Calculated properties

formula & symmetry & system & expt. & functional & result \\
\hline
Li$_{5}$PS & No. 123 & - & - & HSE06 & formation energy -1.02 eV per atom \\
AsBrTe & No. 186 & in the TeAsCl lattice & - & DD-r2SCANH & theoretical band-gap energy 1.31 eV \\
Pt$_{2}$SSe$_{3}$ & No. 10 & - & - & rev-vdW-DF2 & density of states within about 0.4 eV of the Fermi energy 0.181 states/eV per atom; mixing energy relative to PtS$_{2}$ and PtSe$_{2}$ in the R$\bar{3}$m structure 4.329 meV atom⁻¹ \\
NbPt & Pmma & - & - & PBEsol & formation energy -0.67 eV per atom \\
BaPPd & No. 194 & - & - & LDA & mean atomic volume 23.1 Å3/atom \\
AsGa$_{3}$InN$_{3}$ & No. 8 & biaxially strained by +3% in the (010) plane, cell otherwise fixed & - & HISS & density of states within about 0.2 eV of the Fermi energy 0.027 states/eV per atom; strain energy 27.78 meV atom⁻¹; half-trace of the in-plane stress tensor (compression negative) 9.641 GPa \\
BaN$_{2}$Ti & No. 122 & at 10 GPa & - & DD-r2SCANH & theoretical band-gap energy 3.02 eV \\
Ag$_{2}$RuSc$_{3}$ & No. 123 & - & - & LDA & density of states within about 0.4 eV of the Fermi energy 0.753 states/eV per atom \\
Ba$_{4}$BiOP & No. 107 & under +2.25% shear between [100] and [001] & - & vdW-DF-cx & theoretical band-gap energy 0.76 eV \\
I$_{5}$Li$_{2}$Rb$_{3}$ & No. 71 & - & - & r2SCAN & conduction-band effective mass 0.32 m₀ \\
AlGa$_{2}$P$_{2}$Sb & No. 8 & in the Ga$_{2}$AlP$_{2}$As lattice & - & r2SCAN & ⟨d$_{NN}$⟩ 2.345 Å; average Sb-site bond length (4 nearest neighbors) 2.554 Å \\
Cu3AsS4 & P-43m & +3% biaxial strain in the (111) plane & unstrained Cu3AsS4 (Pmn21): volume 18.37 Å³/atom (diffraction) & PET-MAD-S 1.6 (machine-learned potential) & mean atomic volume 18.9 Å3/atom \\